HgIn2Te4 [I-42m]
functional: BEEF-vdW
elastic stiffness c33: 29.1 GPa
elastic stiffness c44: 14.6 GPa
elastic stiffness c66: 21.1 GPa
experiment: C33 = 44.7 GPa (defect stannite, single crystal, 77 K or room temperature, ultrasonic pulse superposition), C44 = 21.4 GPa (defect stannite, single crystal, ultrasonic pulse superposition), C66 = 24.1 GPa (defect stannite, single crystal, ultrasonic pulse superposition)

cubic Ca4Al6WO16 [I-43m, no. 217]
functional: RPBE
elastic stiffness c33: 103 GPa
elastic stiffness c44: 51.0 GPa
elastic stiffness c66: 51.0 GPa

chalcopyrite copper indium telluride
functional: SCAN
elastic stiffness c33: 67.0 GPa
elastic stiffness c44: 30.2 GPa
elastic stiffness c66: 30.7 GPa

rock-salt LaTe [Fm-3m]
functional: HSE
elastic stiffness c33: 152 GPa
elastic stiffness c44: 8.4 GPa
elastic stiffness c66: 8.4 GPa

MnWO4 [P2/c]
functional: vdW-DF2
elastic stiffness c33: 241 GPa
elastic stiffness c44: 55.6 GPa
elastic stiffness c66: 25.2 GPa

sphalerite zinc selenide
functional: r²SCAN+D4
elastic stiffness c33: 91.8 GPa
elastic stiffness c44: 41.8 GPa
elastic stiffness c66: 41.8 GPa
experiment: C44 = 40 GPa (zincblende, 298 K)

rock-salt potassium chloride [Fm-3m, no. 225]
functional: optB86b-vdW
elastic stiffness c33: 49.2 GPa
elastic stiffness c44: 6.0 GPa
elastic stiffness c66: 6.0 GPa
experiment: C44 = 6.6 GPa (single crystal, extrapolated to 0 K)

zircon-type yttrium chromate(V)
functional: r²SCAN+U
elastic stiffness c33: 319 GPa
elastic stiffness c44: 51.1 GPa
elastic stiffness c66: 16.6 GPa

NaBrO3 [P213]
functional: PBE0
elastic stiffness c33: 51.6 GPa
elastic stiffness c44: 16.2 GPa
elastic stiffness c66: 16.2 GPa
experiment: C44 = 15.1 GPa (298 K, ultrasonic pulse superposition)

smithsonite (zinc carbonate) [R-3c, no. 167]
functional: SCAN
elastic stiffness c33: 173 GPa
elastic stiffness c44: 46.8 GPa
elastic stiffness c66: 74.4 GPa

cubic gadolinium gallium garnet [Ia-3d, no. 230]
functional: revPBE+D3
elastic stiffness c33: 255 GPa
elastic stiffness c44: 80.5 GPa
elastic stiffness c66: 80.5 GPa
experiment: C44 = 90.42 GPa (garnet, single crystal)

rhombohedral praseodymium aluminate
functional: HSEsol
elastic stiffness c33: 447 GPa
elastic stiffness c44: 135 GPa
elastic stiffness c66: 116 GPa

IrAs3 [Im-3]
functional: AM05
elastic stiffness c33: 277 GPa
elastic stiffness c44: 85.7 GPa
elastic stiffness c66: 85.7 GPa

PrFe4P12 [Im-3]
functional: HSE
elastic stiffness c33: 355 GPa
elastic stiffness c44: 128 GPa
elastic stiffness c66: 128 GPa

orthorhombic samarium aluminate [Pnma, no. 62]
functional: r²SCAN
elastic stiffness c33: 410 GPa
elastic stiffness c44: 152 GPa
elastic stiffness c66: 150 GPa

h-holmium manganite
functional: r²SCAN+D3
elastic stiffness c33: 352 GPa
elastic stiffness c44: 104 GPa
elastic stiffness c66: 59.1 GPa

cubic TmZn [Pm-3m, no. 221]
functional: r²SCAN+D4
elastic stiffness c33: 109 GPa
elastic stiffness c44: 57.7 GPa
elastic stiffness c66: 57.7 GPa
experiment: C44 = 52.2 GPa (300 K)

tetragonal spinel manganese(II,III) oxide
functional: r²SCAN0
elastic stiffness c33: 184 GPa
elastic stiffness c44: 61.1 GPa
elastic stiffness c66: 27.3 GPa

Bi2ZnB2O7 [Pba2]
functional: revPBE+D3
elastic stiffness c33: 172 GPa
elastic stiffness c44: 55.9 GPa
elastic stiffness c66: 44.6 GPa

EuIrGe3 [I4mm]
functional: PBE+D3
elastic stiffness c33: 170 GPa
elastic stiffness c44: 41.4 GPa
elastic stiffness c66: 44.5 GPa

β-lithium gallate
functional: r²SCAN+rVV10
elastic stiffness c33: 165 GPa
elastic stiffness c44: 52.7 GPa
elastic stiffness c66: 53.0 GPa

BN [F-43m]
functional: GGA-PBEsol
elastic stiffness c33: 793 GPa
elastic stiffness c44: 456 GPa
elastic stiffness c66: 456 GPa
experiment: C44 = 480 GPa (cubic)

chalcopyrite zinc germanium arsenide
functional: r²SCAN+D3
elastic stiffness c33: 113 GPa
elastic stiffness c44: 58.5 GPa
elastic stiffness c66: 57.4 GPa

hP12-tungsten diboride
functional: r²SCANh
elastic stiffness c33: 764 GPa
elastic stiffness c44: 254 GPa
elastic stiffness c66: 248 GPa

diaoyudaoite (sodium beta-alumina)
functional: optB86b-vdW
elastic stiffness c33: 257 GPa
elastic stiffness c44: 37.5 GPa
elastic stiffness c66: 99.1 GPa
experiment: C33 = 230 GPa (beta alumina, single crystal, optical interferometry), C44 = 50 GPa (beta alumina, single crystal, inelastic neutron scattering), C66 = 108 GPa (beta alumina, single crystal, optical interferometry)

tetragonal hafnium germanate [I41/a, no. 88]
functional: BLYP
elastic stiffness c33: 262 GPa
elastic stiffness c44: 65.4 GPa
elastic stiffness c66: 105 GPa

olivine cobalt orthosilicate
functional: LDA
elastic stiffness c33: 292 GPa
elastic stiffness c44: 66.4 GPa
elastic stiffness c66: 46.6 GPa

rock-salt BaSe [Fm-3m]
functional: vdW-DF-cx
elastic stiffness c33: 95.9 GPa
elastic stiffness c44: 14.7 GPa
elastic stiffness c66: 14.7 GPa

w-indium nitride
functional: GGA-PBEsol
elastic stiffness c33: 222 GPa
elastic stiffness c44: 48.1 GPa
elastic stiffness c66: 54.4 GPa
experiment: InN (P63mc): C33 = 265 GPa (film, grazing-incidence inelastic x-ray scattering), C44 = 55 GPa (film, grazing-incidence inelastic x-ray scattering), C66 = 58 GPa (film, grazing-incidence inelastic x-ray scattering)

cubic perovskite potassium tantalate
functional: HSEsol
elastic stiffness c33: 494 GPa
elastic stiffness c44: 110 GPa
elastic stiffness c66: 110 GPa
experiment: C44 = 107.1 GPa

paraelectric antimony sulfoiodide
functional: r²SCAN+rVV10
elastic stiffness c33: 33.7 GPa
elastic stiffness c44: 22.3 GPa
elastic stiffness c66: 9.2 GPa

diaspore (AlO(OH)) [Pnma]
functional: rev-vdW-DF2
elastic stiffness c33: 261 GPa
elastic stiffness c44: 93.4 GPa
elastic stiffness c66: 125 GPa